Simulation summary

Cd3Pb (R-3m) / DFT (PBE) / density 8.847 g/cm^3 / average nearest-neighbor distance at the 12-coordinate Pb site 3.383 Å
L12 Ag3Mg, biaxial ε∥ = +1%, (001) plane / DFT (PBEsol) / density 8.444 g/cm^3 / nearest-neighbor distance averaged over all atoms 2.882 Å / minimum first-shell coordination distance d_min of Mg 2.882 Å / longest Mg–neighbour distance in the first coordination sphere 2.913 Å / (001) out-of-plane strain -1.196 %
cubic In2YLu (Fm-3m, No. 225) / DFT (PBE) / density 7.877 g/cm^3 / nearest-neighbor distance averaged over all atoms 3.233 Å / lattice parameter a 7.466 Å / average nearest-neighbor distance at the 8-coordinate Y site 3.233 Å
rock-salt lithium hydride / DFT (PBE) / density 0.826 g/cm^3 / nearest-neighbor distance averaged over all atoms 1.999 Å / lattice parameter a 3.998 Å / average nearest-neighbor distance at the 6-coordinate Li site 1.999 Å [measured: density 0.78 g/cm³ (288 to 293 K), a = 4.085 Å (rock salt, X-ray diffraction)]
trigonal Pb2SbCl (P3m1, No. 156) / DFT (PBE) / density 6.288 g/cm^3 / nearest-neighbor distance averaged over all atoms 3.067 Å / lattice parameter a 4.576 Å / unit-cell parameter c 8.325 Å / average nearest-neighbor distance at the 4-coordinate Cl site 3.127 Å
cubic AlSrLi3Te4 (P-43m, No. 215) / DFT (PBE) / density 3.738 g/cm^3 / nearest-neighbor distance averaged over all atoms 2.791 Å / lattice parameter a 6.595 Å / average nearest-neighbor distance at the 4-coordinate Al site 2.656 Å
wurtzite aluminum antimonide / DFT (PBEsol) / density 4.212 g/cm^3 / nearest-neighbor distance averaged over all atoms 2.668 Å / lattice parameter a 4.349 Å / unit-cell parameter c 7.162 Å / average nearest-neighbor distance at the 4-coordinate Sb site 2.671 Å [measured: AlSb (zincblende, F-43m): density 4.22 g/cm³]
κ-AlFe3C, uniaxial strain ∥ [001]: -0.75% / DFT (PBEsol) / density 6.734 g/cm^3 / nearest-neighbor distance averaged over all atoms 2.004 Å / minimum first-shell coordination distance d_min of C 1.842 Å / longest C–neighbour distance in the first coordination sphere 1.859 Å / avg. transverse strain εT 0.134 %
orthorhombic AlInZnO4 (Imma, No. 74) / DFT (r2SCAN) / density 5.816 g/cm^3 / nearest-neighbor distance averaged over all atoms 1.970 Å / lattice parameter a 5.903 Å / lattice parameter b 6.120 Å / unit-cell parameter c 8.571 Å / average nearest-neighbor distance at the 6-coordinate In site 2.137 Å
LuSeF (R-3m) / DFT (PBEsol) / density 7.707 g/cm^3 / nearest-neighbor distance averaged over all atoms 2.533 Å / lattice parameter a 3.946 Å / unit-cell parameter c 26.16 Å / average nearest-neighbor distance at the 4-coordinate Se site 2.771 Å
trigonal Mg2SrSb2 (P-3m1, No. 164) / DFT (PBE) / density 4.093 g/cm^3 / nearest-neighbor distance averaged over all atoms 2.995 Å / lattice parameter a 4.751 Å / unit-cell parameter c 7.882 Å / average nearest-neighbor distance at the 4-coordinate Sb site 2.900 Å [measured: density 4.2 g/cm³ (Al2CaSi2 type, X-ray density), a = 4.701, c = 7.822 Å (polycrystal, powder X-ray diffraction)]
half-Heusler NiTiSi / DFT (PBEsol) / density 5.327 g/cm^3 / nearest-neighbor distance averaged over all atoms 2.389 Å / lattice parameter a 5.517 Å / average nearest-neighbor distance at the 4-coordinate Si site 2.389 Å
triclinic NbTaO5 (P1, No. 1), 33% unlike-species pairs, P1 ordering / DFT (PBEsol) (remark: doubtful: the cell may not be fully relaxed) / density 6.095 g/cm^3 / nearest-neighbor distance averaged over all atoms 1.925 Å / lattice parameter a 5.443 Å / lattice parameter b 6.790 Å / unit-cell parameter c 8.589 Å
tetragonal Al2W (I4/mmm, No. 139) / DFT (PBEsol) / density 8.686 g/cm^3 / nearest-neighbor distance averaged over all atoms 2.681 Å / lattice parameter a 3.220 Å / unit-cell parameter c 8.768 Å / average nearest-neighbor distance at the 14-coordinate W site 2.876 Å
cubic strontium hafnate (Pm-3m, No. 221) / DFT (PBEsol) / density 7.591 g/cm^3 / nearest-neighbor distance averaged over all atoms 2.218 Å / lattice parameter a 4.096 Å / average nearest-neighbor distance at the 6-coordinate Hf site 2.048 Å [measured: a = 4.08 Å (E2_1 (perovskite type)); SrHfO3 (orthorhombic perovskite, Pnma): density 7.6 g/cm³]
trigonal Cd2SnSeTe2 (P-3m1, No. 164) / DFT (r2SCAN) / density 6.785 g/cm^3 / nearest-neighbor distance averaged over all atoms 2.991 Å / lattice parameter a 4.280 Å / unit-cell parameter c 10.46 Å / average nearest-neighbor distance at the 6-coordinate Cd site 2.977 Å
tetragonal indium monoselenide (I4/mcm, No. 140) / DFT (PBEsol) / density 6.113 g/cm^3 / nearest-neighbor distance averaged over all atoms 2.803 Å / lattice parameter a 7.916 Å / unit-cell parameter c 6.721 Å / average nearest-neighbor distance at the 2-coordinate Se site 2.618 Å [measured: InSe (phase not stated): density 5.55 g/cm³]
cubic InNaCs2F6 (Fm-3m, No. 225) / DFT (PBE) / density 4.613 g/cm^3 / nearest-neighbor distance averaged over all atoms 2.370 Å / lattice parameter a 9.067 Å / average nearest-neighbor distance at the 6-coordinate In site 2.125 Å [measured: density 4.87 g/cm³ (K2NaCrF6 type, X-ray density), a = 8.905 Å (K2NaCrF6 type, Guinier powder X-ray diffraction)]
cubic tin (Pm-3m, No. 221), starting from the R-3m structure / DFT (PBE) / density 6.689 g/cm^3 / nearest-neighbor distance averaged over all atoms 3.089 Å / lattice parameter a 3.089 Å / closest interatomic contact involving tin 3.089 Å [measured: Sn (white tin (β, body-centred tetragonal), I41/amd): density 7.3 g/cm³]
tetragonal In2AgN (P4/mmm, No. 123) / DFT (PBEsol) / density 6.114 g/cm^3 / nearest-neighbor distance averaged over all atoms 2.240 Å / lattice parameter a 4.775 Å / unit-cell parameter c 4.186 Å / average nearest-neighbor distance at the 2-coordinate In site 2.388 Å
tetragonal HfZr2Sr3O9 (P4/mmm, No. 123) / DFT (r2SCAN) / density 6.008 g/cm^3 / nearest-neighbor distance averaged over all atoms 2.234 Å / lattice parameter a 4.135 Å / unit-cell parameter c 12.41 Å / average nearest-neighbor distance at the 6-coordinate Hf site 2.061 Å
trigonal Cd2SeTe (P3m1, No. 156) / DFT (PBE) / density 5.416 g/cm^3 / nearest-neighbor distance averaged over all atoms 2.734 Å / lattice parameter a 4.536 Å / unit-cell parameter c 7.424 Å / average nearest-neighbor distance at the 4-coordinate Cd site 2.782 Å
rhombohedral Sc4BN5 (R-3m, No. 166) / DFT (PBE) / density 4.194 g/cm^3 / nearest-neighbor distance averaged over all atoms 2.160 Å / lattice parameter a 3.103 Å / unit-cell parameter c 37.14 Å / average nearest-neighbor distance at the 6-coordinate B site 2.025 Å
moissanite-6H (silicon carbide) / DFT (PBEsol) / density 3.221 g/cm^3 / nearest-neighbor distance averaged over all atoms 1.885 Å / lattice parameter a 3.079 Å / unit-cell parameter c 15.11 Å / closest interatomic contact involving silicon 1.884 Å [measured: density 3.2 g/cm³ (α (6H)), a = 3.08 Å (wurtzite, 6-layer polytype, listed c/a implies six-layer (6H) cell)]
hexagonal Sn2W (P6222, No. 180) / DFT (PBEsol) / density 12.15 g/cm^3 / nearest-neighbor distance averaged over all atoms 2.891 Å / lattice parameter a 5.176 Å / unit-cell parameter c 7.443 Å / average nearest-neighbor distance at the 10-coordinate Sn site 2.952 Å
tetragonal MgTe3 (P-421m, No. 113) / DFT (PBEsol) / density 5.157 g/cm^3 / nearest-neighbor distance averaged over all atoms 2.855 Å / unit-cell parameter c 4.341 Å / average nearest-neighbor distance at the 14-coordinate Mg site 3.943 Å
cubic BiZrCaKO6 (F-43m, No. 216) / DFT (PBEsol) / density 5.607 g/cm^3 / nearest-neighbor distance averaged over all atoms 2.230 Å / lattice parameter a 8.258 Å / average nearest-neighbor distance at the 6-coordinate Bi site 2.073 Å
C (Ia-3), -2.4% biaxial strain in the (110) plane / DFT (r2SCAN) / density 3.735 g/cm^3 / nearest-neighbor distance averaged over all atoms 1.439 Å / minimum first-shell coordination distance d_min of C 1.433 Å / longest C–neighbour distance in the first coordination sphere 1.640 Å / (110) out-of-plane strain 0.249 % [measured: unstrained C (phase not stated): density 3.5 g/cm³ (293 K, higher of two allotrope values)]
cubic In2MnO4 (Fd-3m, No. 227), biaxial ε∥ = +1.5%, (001) plane / DFT (PBE) / density 6.023 g/cm^3 / nearest-neighbor distance averaged over all atoms 2.134 Å / minimum first-shell coordination distance d_min of In 2.202 Å / longest In–neighbour distance in the first coordination sphere 2.232 Å / (001) out-of-plane strain -1.723 %
tetragonal CoFeLi2P2 (P-4m2, No. 115) / DFT (PBE) / density 4.022 g/cm^3 / nearest-neighbor distance averaged over all atoms 2.340 Å / lattice parameter a 3.670 Å / unit-cell parameter c 5.842 Å / average nearest-neighbor distance at the 4-coordinate Fe site 2.212 Å
fluorite-type Ga2Pt (Fm-3m, No. 225), biaxial ε∥ = +1.6%, (001) plane / DFT (PBE) / density 10.15 g/cm^3 / nearest-neighbor distance averaged over all atoms 2.610 Å / minimum first-shell coordination distance d_min of Pt 2.610 Å / longest Pt–neighbour distance in the first coordination sphere 2.610 Å / (001) out-of-plane strain -2.284 %
WMo3Se8 (Pmm2) / r2SCAN+rVV10 / density 7.356 g/cm^3 / nearest-neighbor distance averaged over all atoms 2.531 Å / lattice parameter a 3.309 Å / lattice parameter b 13.13 Å / unit-cell parameter c 5.733 Å / average nearest-neighbor distance at the 3-coordinate Se site 2.532 Å